Crystal, Symmetry, Case, Theory, Remark, Result, measured
Ag2ThBr6, P-31m, -, MACE-MPA-0+D3(BJ) (machine-learned potential), -, C44 5.72 GPa; ν_H 0.324, -
Sr2MgAl, P4mm, -, HSE, doubtful, density of states N(E) averaged over approximately E_F ± 0.2 eV 0.616 states/eV per atom, -
BeZn3S2Se2, Cmm2, -, HSE, -, calculated energy gap 3.25 eV, -
TaNO, C2/m, -1.6% (001) biaxial strain, HSE, -, calculated smallest valence-to-conduction band gap at the same k-point 3.693 eV, "unstrained TaNO (C2/m): smallest direct gap 2.59 eV (powder, optical)"
TaMoCo6, P4/mmm, -, EAM (force field), -, polycrystalline shear modulus in the Voigt-Reuss-Hill approximation 54.90 GPa; E_Hill 150.0 GPa; C11 216.2 GPa; C12 171.0 GPa; C13 175.2 GPa; C33 203.0 GPa, -
HgBe2S2Se, R3m, -, GGA-PBEsol, -, lowest zone-centre optic mode frequency (negative when imaginary) 34.16 1/cm, -
SiGeC3, Cm, -, GGA-PBEsol, doubtful: the cell and its end members may not have kept one structure, "E_mix (ref. Si2C3 and Ge2C3, both C2/m) 4.340 meV per atom", -
Mn5Fe, P-62m, under +1.12% shear between [11-20] and [1-100], r²SCAN, -, lowest zone-centre optic mode frequency (negative when imaginary) -125.8 1/cm, -